First-principles data

As measured, Nb3Sn (Pm-3n) has a volume of 18.64 Å³/atom (diffraction). According to LDA, A15 niobium-tin has a mean atomic volume of 17.8 Å^3/atom.
At the HSE06 level, pyrite-type rhodium diselenide (Pa-3) shows a ΔH_f of -0.52 eV atom⁻¹.
In experiments on EuLiPSe4 (Ama2), a = 10.559, b = 10.415, c = 6.492 Å (crystal structure refinement, on the paper's own axes). At the PBE+D3 level, EuLiPSe4 (Ama2) shows a lattice parameter a of 9.651 Å, a lattice parameter b of 9.727 Å and a length of lattice vector c of 7.202 Å.
Measurements on HgF (I4/mmm) find a = 3.67, c = 10.9 Å (D3_1 type). According to r2SCAN, HgF (I4/mmm) has a lattice parameter a of 3.673 Å and a length of lattice vector c of 10.969 Å.
At the r2SCAN+U+rVV10 with independent particles and G0W0's gap level, CdCl2-type NiI2 (R-3m) (on the r2SCAN+U+rVV10 structure) shows an electronic contribution to the dielectric constant of 5.83.
At the PBE+D3 level, rock-salt ytterbium monoselenide (Fm-3m) shows an aggregate shear modulus of 43.7 GPa, an aggregate Young's modulus of 105 GPa, a Poisson coefficient ν in the isotropic approximation of 0.195, a C11 of 159 GPa, a C12 of 6.1 GPa and a C13 of 6.1 GPa.
At the RPBE level, Cu2SrO2 (I41/amd) shows a ΔH_f of -1.27 eV atom⁻¹.
In experiments on InCdCsTe3 (C2/c), the band gap is 1.78 eV (monoclinic). At the r2SCANh level, InCdCsTe3 (C2/c) shows a calculated direct gap E_g^dir of 2.20 eV.
As measured, KNO3 (Pnma) has a static permittivity of 4.37 (powder, 293 K, radio-frequency dielectric measurement). According to PBE+D3, α-potassium nitrate (Pnma) has a static relative permittivity of 4.5.
In experiments on Mn2Nb (P63/mmc), a = 4.87, c = 7.97 Å (C14). At the r2SCAN level, Mn2Nb (P63/mmc) shows a lattice parameter a of 5.028 Å and a length of lattice vector c of 8.046 Å.
At the revTPSS level, CrAs (Pnma) shows a ΔH_f of -0.24 eV atom⁻¹.
At the vdW-DF3-opt2 level, cubic rubidium hexabromostannate shows a calculated band-gap energy of 0.90 eV.
According to PBE, almandine (Al2Fe3Si3O12) has a calculated band-gap energy of 0.12 eV.
Experimentally, CuSc (Pm-3m) has a volume of 17.26 Å³/atom (diffraction). According to revPBE+D3, B2 CuSc has a mean atomic volume of 16.1 Å^3/atom.
Experimentally, KTaO3 (Pm-3m) has a volume of 12.69 Å³/atom (298 K, diffraction). At the r2SCANh level, cubic potassium tantalate shows a mean atomic volume of 12.6 Å^3/atom.
Experiment gives PbS (Fm-3m) a C44 of 25 GPa (galena, single crystal, 298 K). At the r2SCAN+D3 level, B1 lead sulfide shows a C33 of 148 GPa, a C44 of 20.4 GPa and a C66 of 20.4 GPa.
Measurements on YRh (Pm-3m) find a volume of 19.77 Å³/atom (diffraction). At the r2SCAN level, B2 YRh (Pm-3m) shows a mean atomic volume of 19.9 Å^3/atom.
According to SCAN, chalcopyrite silver aluminum selenide has a ΔH_f of -0.70 eV atom⁻¹.
Experimentally, V2Hf (Fd-3m) has a Debye temperature of 187 K (Laves phase, calorimetric). According to r2SCAN, C15 V2Hf has a Debye temperature θ_D of 255 K.
Experimentally, Bi2Te3 (R-3m) has a = 4.383, c = 30.487 Å (tetradymite, 298 K). According to revPBE, rhombohedral bismuth telluride (remark: it relaxed far from the starting structure) has a lattice parameter a of 4.472 Å and a length of lattice vector c of 42.700 Å.
At the DD-r2SCANH with spin-orbit coupling level, Li2WO3(TeO3) (P21/c) (on the r2SCAN structure) shows a calculated direct gap E_g^dir of 5.92 eV.
In experiments on SrH2 (Pnma), the formation enthalpy is -180.3 kJ/mol (298 K). At the PBEsol level, cotunnite-type SrH2 (Pnma) shows a ΔH_f of -0.60 eV atom⁻¹.
When InSb2Se4Br (C2/m) is measured, the band gap is 1.35 eV (UV-vis diffuse reflectance). According to optB88-vdW, InSb2Se4Br (C2/m) has a calculated band-gap energy of 0.97 eV.
Experiment gives HoMnO3 (P63cm) an optical gap of 1.35 eV (powder, absorption edge). At the PBE level, holmium manganite (P63cm) (remark: 4f levels left out) shows a calculated band-gap energy of 0.62 eV.
At the B3LYP level, tetratitanium heptoxide (P-1) shows a calculated direct gap E_g^dir of 1.76 eV.
Measurements on ZnGa2Se4 (I-4) find a band gap of 2.2 eV (defect chalcopyrite, 298 K, approximate). According to r2SCAN-L, defect chalcopyrite zinc gallium selenide has a calculated band-gap energy of 1.77 eV.
At the r2SCAN level, zircon-type cerium vanadate shows an aggregate shear modulus of 37.9 GPa, an aggregate Young's modulus of 102 GPa, a Poisson coefficient ν in the isotropic approximation of 0.344, a C11 of 197 GPa, a C12 of 29.5 GPa and a C13 of 69.3 GPa.
Experiment gives CsAuCl3 (I4/mmm) a volume of 30.49 Å³/atom (diffraction). At the HSEsol level, tetragonal CsAuCl3 perovskite (I4/mmm) shows a mean atomic volume of 30.0 Å^3/atom.
According to PBE, rock-salt samarium monosulfide (4f in valence) has a net magnetic moment μ of 2.95 μB per atom.
Experimentally, FeGe (P213) has a = 4.7 Å (cubic B20). According to optB88-vdW, B20 FeGe (P213) has a lattice parameter a of 4.668 Å.
According to r2SCANh, LaB4 (P4/mbm) has a ΔH_f of -0.64 eV atom⁻¹.
Measurements on ZnTmCsTe3 (Cmcm) find a volume of 34.86 Å³/atom (153 K, diffraction). At the optB86b-vdW level, ZnTmCsTe3 (Cmcm) shows a mean atomic volume of 34.8 Å^3/atom.